Compound & Space group & Case & Method & Remark & Calculated E$_{g}$ [eV] & experimental value \\
\hline
GaKSSe & C2/m & - & DFT-HSE06 & - & 2.2 & - \\
AuRuZnZr & Pmmm & - & DFT-HSE06 & - & 0.0 & - \\
CaTa2O6 & P4/mmm & on the lattice of SrTa2O6 & DFT-HSE06 & - & 3.5 & unstrained CaTa2O6 (phase not stated): band gap 4.0 eV \\
GeI$_{4}$Li$_{2}$ & C2/m & at the lattice parameters of Li$_{2}$SnI$_{4}$ & DFT-HSE06 & - & 2.9 & - \\
S$_{4}$SnTi & I$\bar{4}$ & at the lattice parameters of HfSnS$_{4}$ & B1WC & - & 2.0 & - \\
delta′-niobium mononitride & - & +1.6% uniaxial strain parallel to [0001] & HSE12 & - & 0.0 & unstrained NbN (phase not stated): band gap 0 eV (a metal, no gap) \\
Al$_{2}$Ga$_{2}$PSb$_{3}$ & Cm & - & DFT-PBEsol & - & 0.4 & - \\
Sb2Ga2PAs3 & Pmm2 & - & DFT-HSE06 & - & 0.0 & - \\
HgZn4Te4S & I-4 & - & r²SCAN+rVV10 & - & 1.3 & - \\
In2Ga2P3As & Fmm2 & - & HISS & - & 1.9 & - \\
Cs2PbCl4Br2 & I4/mmm & on the lattice of Cs2GeCl4Br2 & DFT (LDA) & - & 0.3 & - \\
Ag$_{2}$KO$_{4}$Rb & Amm2 & - & DFT-HSE06 & - & 2.5 & - \\
CsHS$_{3}$ & P2$_{1}$ & - & DFT-HSE06 & - & 2.9 & - \\
BiLiSr & I4$_{1}$md & - & HISS & - & 0.9 & - \\
CsKGeCl6 & F-43m & - & DFT (LDA) & - & 2.1 & - \\
Li2O & Fm-3m & +4.5% uniaxial strain along [111], other dimensions held & GW (G0W0 from PBE) & - & 7.2 & unstrained Li2O (Fm-3m): band gap 8.0 eV \\
Al$_{3}$MgZn$_{2}$ & Cmmm & - & DFT-HSE06 & - & 0.0 & - \\
AuAgSn & F-43m & - & N12 & - & 0.0 & - \\
O$_{2}$S$_{2}$SnSr$_{2}$ & C2/m & - & DFT-r2SCAN & - & 2.9 & - \\
BeMg$_{4}$S$_{5}$ & I$\bar{4}$m2 & - & TASK & - & 5.1 & - \\
ordered Mo$_{0.75}$W$_{0.25}$O$_{3}$ & Cm & biaxially strained by +2.4% in the (001) plane & DFT-PBEsol & - & 1.5 & - \\
AuSn & P$\bar{6}$m2 & at the lattice parameters of AuAl & DFT-r2SCAN & - & 0.0 & unstrained AuSn (B8_1, P63/mmc): band gap 0 eV (a metal, no gap) \\
Cd$_{2}$CuO$_{4}$Zn & P$\bar{4}$2m & - & DFT-HSE06 & doubtful & 1.4 & - \\
RhMnCaP$_{2}$ & I-4m2, #119 & - & PBEsol+DMFT & - & 0.0 & - \\
AsBa$_{2}$Mn$_{2}$Ni$_{2}$Sb$_{3}$ & C2 & - & DFT-PBEsol & - & 0.0 & - \\
ScGa2AlN4 & Amm2 & - & WC & - & 2.3 & - \\
MgSSeZn & P6$_{3}$mc & - & M05-2X & - & 5.5 & - \\
As$_{4}$Ge$_{2}$K$_{3}$Rb & Cm & - & DFT-r2SCAN & - & 1.1 & - \\
C$_{3}$Ge$_{2}$Si$_{4}$Sn & Cm & - & DFT-HSE06 & - & 0.0 & - \\
CdI$_{6}$Pb$_{2}$ & C2/m & at the lattice parameters of MgPb$_{2}$I$_{6}$ & HISS & - & 3.0 & - \\
Cd$_{4}$PbSeTe$_{4}$ & I4/mmm & at the lattice parameters of PbSn$_{4}$SeTe$_{4}$ & DFT-PBEsol & - & 0.0 & - \\
thallium bismuth sulfide & R3m & - & HISS & - & 1.4 & TlBiS2 (R-3m): band gap 0.4 eV \\